Calculated properties

We ran r2SCAN on Fe14AlSn (space group Cmmm) (-2% biaxial strain in the (010) plane) (remark: doubtful) and found that its average volume per atom is 12.1 A^3/atom.
We ran r2SCAN on Al5IrTi2 (space group C2/m) and found that its elastic-constant Debye temperature T_D is 474.1 K.
We ran WC on MnCdOS (space group Pmmn) (two-up, two-down spin sequence) and found that its N(E) within ~0.4 eV of E_F is 0.409 states/eV per atom, its maximum local spin moment is 3.677 Bohr magnetons and its energy relative to the ferromagnetically initialized state is 1.351 meV per Mn atom.
We ran PBEsol on A15 AuTa3 and found that its cell parameter a is 5.176 Å, its crystal density is 17.71 g/cc and its average nearest-neighbor distance is 2.665 Å. Measurements on it find a = 5.22 Å (diffraction).
When Ga2AgAu2La (space group P-3m1) is calculated with PBEsol, the E_f is -0.55 eV/atom.
We ran r²SCAN+D3(BJ) on NbMoSe4 (space group P-3m1) (-1% uniaxial strain along [11-20]) and found that its cell parameter a is 3.378 Å, its unit-cell edge length c is 25.83 Å, its crystal density is 6.609 g/cc, its average nearest-neighbor distance is 2.556 Å, its minimum distance from Mo to its nearest neighbors is 2.536 Å and its distance from molybdenum to the furthest atom in its first coordination sphere is 2.546 Å.
When fergusonite LuNbO4 (space group C2/c) is calculated with PBEsol, the crystal density is 7.854 g/cc, the average nearest-neighbor distance is 1.945 Å, the cell parameter a is 6.941 Å, the cell length b is 10.78 Å, the unit-cell edge length c is 5.026 Å and the interaxial angle β in the conventional cell is 131.7 deg. Experimentally, it has a = 6.981, b = 10.827, c = 5.041 Å (single crystal, single-crystal X-ray diffraction, on the paper's own axes).
We ran BEEF-vdW on CuFe3 (space group Cmcm) and found that its calculated E_gap is 0.00 eV.
When Al2Mg3Co6Si (space group Immm) (4.5 GPa) is calculated with HSEsol, the N(E) within ~0.4 eV of E_F is 0.197 states/eV per atom.
When In3Ga4P6As (space group Cm) (-0.75% biaxial strain in the (100) plane) is calculated with PET-MAD-S 1.6 (machine-learned potential), the ΔE vs. the undeformed cell is 1.090 meV atom⁻¹ and the mean in-plane stress (negative in compression) is -1.045 GPa.
We ran r2SCAN on ZrAl3-type InPd3 (space group I4/mmm) (-1.5% isotropic strain within the (110) plane) and found that its strain component in the direction normal to (110) is 1.861 %.
We ran G0W0+BSE on CsAgCdSe2 (space group I-4m2) (on the lattice of CsAgCdTe2) and found that its median of the energy distribution of optical transitions is 4.822 eV.